1. monoclinic SnMoTe₄ (#10): DFT (LDA) N(E) within ~0.2 eV of E_F 0.668 states/eV per atom
2. GeSi5N8 (Pm), -0.8% biaxial strain in the (010) plane: GFN1-xTB (tight binding) energy relative to the unstrained structure 1.791 meV atom⁻¹, average in-plane stress (σ_xx + σ_yy)/2 (tensile > 0) -3.119 GPa
3. tetragonal Sr₂RuNbO₆ (#123), biaxial ε_∥ = -0.8%, (110) plane: DFT-PBE ε_zz (z normal to the (110) plane) 0.652 %
4. monoclinic Ge₃Si₃N₈ (#6), +1.5% (001) biaxial strain, out-of-plane dimension fixed: DFT-PBEsol reciprocal of the direction-averaged inverse hole effective mass 1.204 m0, energy relative to the unstrained structure 7.610 meV atom⁻¹, average in-plane stress (σ_xx + σ_yy)/2 (tensile > 0) 7.170 GPa
5. Ba3W2O8 (R-3m): DFT-PBE density ρ 6.489 g/cm3, mean NN distance 2.032 Å, lattice parameter a 6.096 Å, length of lattice vector c 21.65 Å, mean distance d_avg of the 4 nearest atoms from the W site 1.842 Å
6. cubic PdSi (#198), in the CoSi lattice: PET-MAD-S 1.6 (machine-learned potential) (remark: without LO-TO splitting) highest-frequency Γ mode without LO–TO splitting 523 1/cm
7. AgAlSeS (I212121): DFT-PBEsol m_e* 0.16 m0
8. trigonal W₂MoReS₈ (#156), +2.4% [112̄0] uniaxial strain: GFN1-xTB (tight binding) N(E) within ~0.4 eV of E_F 0.245 states/eV per atom
9. tetragonal Pb₂GaNbO₆ (#123): SevenNet-l3i5 (machine-learned potential) elastic modulus C44 69.81 GPa
10. ScCu2GaO4 (P-3m1): DFT-PBE m_e* 0.47 m0
11. orthorhombic WMo₃S₈ (#25), biaxial ε_∥ = +2%, (010) plane: GFN1-xTB (tight binding) (remark: doubtful: it relaxed to a cell whose proportions differ from the given one's by over 8%) m_e* 0.78 m0
12. wurtzite GaP, +1.6% [112̄0] uniaxial strain: GW (G₀W₀@LDA) calculated E_g 1.92 eV [measured: GaP (P63mc): band gap = 2.19 eV (nanostructure, film, 10 K, photoluminescence excitation)]
13. rhombohedral Si₆C (#160), uniaxial ε_[112̄0] = -2.25%, ε_⊥ = 0: Tersoff (force field) energy relative to the unstrained structure 5.576 meV atom⁻¹, applied uniaxial stress (σ > 0 for tension) -4.768 GPa
14. cubic NaLaHf₂O₆ (#225), at p = 12 GPa: DFT-PBE atomic volume 13.1 Å³/atom
15. rhombohedral ScGa₂AlO₆ (#146), biaxial ε_∥ = +1.5%, (0001) plane: DFT-PBE ε_zz (z normal to the (0001) plane) -1.050 %
16. tetragonal NaBiTi₂O₆ (#99), +1.5% (001) biaxial strain, out-of-plane dimension fixed: DFT (LDA) total (electronic + ionic) dielectric constant 103.0 [measured: unstrained Bi0.5Na0.5TiO3 (alloy, perovskite, rhombohedral, R3c): static permittivity = 705 (ceramic, 298 K, at 100 kHz, 95% dense, LCR meter)]
17. monoclinic ZrHfSiGe (#6): PET-MAD-S 1.6 (machine-learned potential) (remark: without LO-TO splitting) highest-frequency Γ mode without LO–TO splitting 338 1/cm
18. zinc-blende AlP: r2SCAN+D3(BJ) atomic volume 20.2 Å³/atom
19. rhombohedral Sn₅C₄Ge (#160): DFT-PBEsol atomic volume 18.1 Å³/atom
20. ScNaSn (F-43m): PET-MAD-S 1.6 (machine-learned potential) (remark: without LO-TO splitting) highest-frequency Γ mode without LO–TO splitting 255 1/cm
21. orthorhombic WTiIr₂Co₄ (#38): PET-OMat-S (machine-learned potential) polycrystalline shear modulus in the Voigt-Reuss-Hill approximation 132.8 GPa, polycrystalline Young's modulus (Hill) 338.0 GPa, Hill-averaged Poisson ratio 0.272, speed of sound (longitudinal, polycrystalline) 5.524 km/s, v_t (polycrystal) 3.090 km/s, elastic Debye temperature θ_D 438.8 K
22. tetragonal Na₂Au (#140): revPBE heat of formation -0.27 eV per atom
23. Hf2NbCN2 (Imm2): optB88-vdW atomic volume 11.7 Å³/atom
24. K2CuLaCl6 (Fm-3m): DFT-PBEsol lattice parameter a 10.38 Å, density ρ 2.931 g/cm3, mean NN distance 2.731 Å, shortest Cu nearest-neighbour distance 2.462 Å, longest Cu–neighbour distance in the first coordination sphere 2.462 Å
25. TiMo3Se4Te4 (P3m1): PBE+D3(BJ) atomic volume 22.0 Å³/atom
26. orthorhombic GeSi₂O₆ (#21), +2% [001] uniaxial strain: MACE-MPA-0 (machine-learned potential) energy relative to the unstrained structure 1.511 meV atom⁻¹, applied uniaxial stress (σ > 0 for tension) 1.649 GPa
27. orthorhombic MgCo₃O₄ (#38): PET-OMat-S (machine-learned potential) (remark: not the ground state) incompressibility 114 GPa
28. hexagonal Nb₅N₆ (#193): optB88-vdW N(E) within ~0.4 eV of E_F 0.317 states/eV per atom
29. WZ GaAs: AM05 calculated E_g 0.37 eV [measured: GaAs (zincblende, F-43m): band gap = 1.43 eV]
30. hexagonal WMo₃Se₈ (#187), +4.5% [0001]/[112̄0] shear strain: PET-MAD-S 1.6+D3(BJ) (machine-learned potential) energy relative to the unstrained structure 1.115 meV atom⁻¹, tangential stress 0.139 GPa
31. BaS (P63/mmc), started as NiAs type: DFT-PBEsol heat of formation -2.03 eV per atom [measured: BaS (Fm-3m): formation enthalpy = -108.1 kcal/mol (298 K)]
32. cubic perovskite PbSnO₃: GLLB-SC m_e* 0.30 m0